Computed values

In3AsSbP in Cmc21 by GGA-PBE -> mean P–neighbor distance (6 nearest neighbors) 2.844 angstrom
wurtzite zinc telluride, (10-10) facet, d_slab = 11.1 Å by PBE0@PBE -> calculated direct band gap 3.269 eV [experiment: ZnTe (P63mc): band gap 2.3 eV (nanostructure, micro-photoluminescence of single nanowires at room temperature)]
Ga3AlAs2N2 in Pm by rSCAN -> mean density of states in a window of roughly ±0.4 eV centred on EF 0.041 states/eV per atom
Mg3CdZn2O6 in P3m1, Ni substituting for Zn (site 1 of 2), 1 in 6 by GGA-PBE (remark: doubtful: the moment doesn't fit the electron count, so bands are partly filled on this k-mesh) -> total spin magnetic moment of the cell 2.125 μ_B, max. atomic spin moment ms 1.523 μ_B
rock salt indium phosphide in #225, neutral indium-on-phosphorus antisite defect, 32-atom cell, In-rich growth conditions by DFT-LDA (remark: doubtful) -> defect formation energy 0.1 eV
rock salt tantalum carbide in #225, (110) facet, d_slab = 11.0 Å by GGA-PBEsol -> specific surface energy 3.6 J m⁻² [experiment: TaC (phase not stated): mean surface energy 1.29 J/m² (1373 K)]
Mg6S3Te2Se in #157 by HSE06@PBE -> calculated direct band gap 2.734 eV
t-zirconia, zirconium-site tantalum, dopant: Ta, 25% by GGA-PBEsol -> a-axis lattice constant 3.583 angstrom, lattice parameter c 5.139 angstrom, average of the 4 shortest interatomic distances from the doping site 1.984 angstrom, relative change in volume per atom -0.943 %
Al3AsSb2 in #156, (11-20) facet, d_slab = 6.4 Å by GGA-PBEsol -> CBM depth below vacuum 5.0 eV
ordered In0.8Al0.2As in #119 by GGA-PBEsol (remark: without LO-TO splitting) -> highest Γ-point phonon frequency 338 cm⁻¹
SnGe2O6 in #15 by GGA-PBEsol -> volume per atom 13 A^3/atom
chalcopyrite zinc silicon phosphide, (110) facet, d_slab = 9.5 Å by HSE06@PBE -> calculated bandgap energy 1.7 eV [experiment: bulk ZnSiP2 (chalcopyrite, I-42d): band gap 2.07 eV (298 K, pseudodirect, possibly indirect)]
chalcopyrite copper indium diselenide in #122, (110) facet, d_slab = 4.1 Å by PET-MAD-S 1.6 (machine-learned potential) -> specific surface energy 0.4 J m⁻²
ordered Mg0.5Cd0.5SiAs2 in #82 by r²SCAN -> mean high-frequency relative permittivity 9.947, orientationally averaged refractive index in the long-wavelength limit 3.154
TaP (tantalum phosphide) in #187 by r²SCAN -> mean density of states in a window of roughly ±0.2 eV centred on EF 0.135 states/eV per atom
zinc blende cadmium selenide in #216 by PBE0@PBE -> calculated bandgap energy 2.0 eV [experiment: band gap 1.7 eV (sphalerite, 300 K, direct)]
wurtzite zinc sulfide in #186 by GLLB-SC -> calculated direct band gap 3.825 eV [experiment: band gap 3.91 eV (2H, 2 K, gap at Gamma)]
ordered Ga0.5Al1.5O3 in #146, neutral aluminum-on-gallium antisite defect, relative to the pure elements, supercell of 40 atoms by DFT-LDA (remark: doubtful: it includes the strain energy of another functional's geometry) -> defect formation energy -2.8 eV
LaScTe3 (lanthanum scandium telluride) in #156 by PBE+D3(BJ) -> calculated direct band gap 1.030 eV
cassiterite (tin dioxide) by PBE0@PBE -> calculated direct band gap 3.547 eV [experiment: band gap 3.54 eV]
Ti3Ni3BSi2 in P-62m by GGA-PBE (remark: doubtful: it includes the strain energy of another functional's geometry) -> ΔE_mix vs. P-62m Ti6BSi2 and P-62m Ni6BSi2 148.4 meV/atom
ordered PtCd0.5Zn0.5 in #123, (110) facet, d_slab = 8.2 Å by GGA-PBEsol -> specific surface energy 1.6 J m⁻²
GeSi5 in #156, (11-20) facet, hydrogen-terminated film, 3.9 Å thick by GGA-PBEsol -> surface energy referenced to the bulk and molecular H2 0.189 J m⁻²
epsilon-titanium monoxide, (10-10) facet, d_slab = 11.6 Å by GGA-PBE -> mean nearest-neighbour (NN) spacing 2.024 angstrom, slab thickness d between the centres of the outermost atoms 9.746 angstrom, minimum nearest-neighbour distance 1.977 angstrom
Ca2P in R-3m, (11-20) surface, 18.7 Å film by GGA-PBEsol (remark: doubtful: it includes the strain energy of another functional's geometry) -> specific surface energy 0.7 J m⁻²
TaVO5 (tantalum vanadium oxide) in #11, (010) facet, d_slab = 3.7 Å by GGA-PBEsol -> calculated direct band gap 1.879 eV
SnGe2S3 in P3m1, (11-20) surface, 3.8 Å film by HSE -> valence band maximum below the vacuum level 5.3 eV
BiSeBr (bismuth selenobromide) in #62 by MS2 -> volume per atom 31 A^3/atom
ordered In0.5Ga0.25Al0.25Sb in #8 by PET-OMAD-S (machine-learned potential) -> Hill shear modulus 24.04 GPa, Young's modulus E in the Hill approximation 61.26 GPa
Sc2O3 in C2/m, (100) surface, 11.3 Å film by rigid-ion Morse (force field) -> specific surface energy 1.7 J m⁻²
ordered Cd0.5Hg0.5S0.5Te0.5 in #156, (11-20) facet, d_slab = 8.7 Å by PBE+D3(BJ) -> CBM depth below vacuum 4.3 eV
Nb2CN in #123 by GGA-PBE -> mean density of states in a window of roughly ±0.4 eV centred on EF 0.452 states/eV per atom